KB3O5 [P21/c]; revTPSS; lattice constant a: 9.452 Å; lattice constant b: 6.698 Å; lattice constant c: 21.286 Å; cell angle β: 93.98 degrees
layered lithium cobaltate; BLYP, Reuss's bound, as under hydrostatic pressure; bulk modulus: 133 GPa; vs experiment: bulk modulus = 149.2 GPa
AlTi4N3 [P63/mmc]; optB88-vdW; formation energy: -1.64 eV per atom
paraguanajuatite (bismuth triselenide); RPBE (remark: it relaxed far from the starting structure); lattice constant a: 4.233 Å; lattice constant c: 36.234 Å; vs experiment: a = 4.139, c = 28.634 Å (tetradymite, single crystal, hexagonal setting, single-crystal XRD)
cotunnite-type calcium dihydride; optB88-vdW; formation energy: -0.70 eV per atom; vs experiment: formation enthalpy = -186 kJ/mol, or -0.643 eV/atom (orthorhombic)
Cs₂Ag₂TiS₄ [P4₂/mcm, #132]; LDA; volume: 25.2 Å³ per atom; vs experiment: volume = 27.35 Å³/atom (153 K, diffraction)
L12 Cu3Au [Pm-3m]; vdW-DF2; lattice constant a: 3.923 Å; vs experiment: a = 3.749 Å (AuCu3 I type (L1_2))
La₃CuO₂S₃ [Pnma, #62]; HSEsol; theoretical band gap: 1.74 eV
IrSn₂ [Fm3̄m, #225]; HSE06; formation energy: -0.38 eV per atom
galenobismutite (PbBi₂S₄); MS2; bulk modulus: 27 GPa; vs experiment: bulk modulus = 51 GPa (galenobismutite, single crystal, third-order Birch-Murnaghan fit to 20.9 GPa, X-ray diffraction under pressure)
C15 LaRh₂; optB88-vdW; lattice constant a: 7.693 Å; vs experiment: a = 7.646 Å (C15, X-ray diffraction)
CoBr₂ (cobalt dibromide) [P3̄m1, #164]; vdW-DF2; volume: 27.1 Å³ per atom
tetragonal BiOBr [P4/nmm]; r2SCAN+D3; theoretical band gap: 2.56 eV; vs experiment: band gap = 2.83 eV (powder, diffuse reflectance)
Cr2(SO4)3 [R-3]; B3LYP; theoretical least direct gap: 4.89 eV
KB₆ (potassium hexaboride) [Pm3̄m, #221]; vdW-DF2; formation energy: -0.16 eV per atom
Na3WO4Cl [P4/nmm]; vdW-DF-cx; lattice constant a: 7.551 Å; lattice constant c: 5.363 Å; vs experiment: a = 7.518, c = 5.36 Å (293 K, diffraction)
MgTe₂O₅ [Pbcn, #60], geometry optimized at the r²SCAN-D4 level; r2SCAN (remark: of the electrons alone, at long wavelengths); refractive index: 2.05; birefringence: 0.141
monoclinic gallium monotelluride; revPBE+D3 (remark: without LO-TO splitting); highest zone-center phonon: 282 cm⁻¹; vs experiment: highest zone-centre phonon = 284 cm⁻¹ (Raman scattering)
cubic disodium sulfide; PBE; lattice constant a: 6.571 Å; vs experiment: a = 6.53 Å (fluorite, X-ray diffraction)
ZrCl₃ (zirconium(III) chloride) [P6₃/mcm, #193]; vdW-DF2; magnetic moment: 0.00 μB per atom
Sr₂SnS₃F₂ [Pnma, #62], at the r2SCAN geometry; LC-ωPBE; theoretical least direct gap: 8.30 eV
D022 tantalum trialuminide [I4/mmm, #139]; rev-vdW-DF2; formation energy: -0.32 eV per atom; vs experiment: formation enthalpy = -95.3 kJ/mol, or -0.247 eV/atom (298 K, Knudsen effusion mass spectrometry)
Mg₁₀Si₃O₁₄(OH)₄ [Pnn2, #34]; optB88-vdW; volume: 9.1 Å³ per atom; vs experiment: volume = 8.94 Å³/atom (diffraction)
Tl₃CuNb₂Se₁₂ [P2₁/c, #14]; r2SCAN-L; lattice constant a: 9.727 Å; lattice constant b: 13.602 Å; lattice constant c: 17.205 Å; cell angle β: 118.09 degrees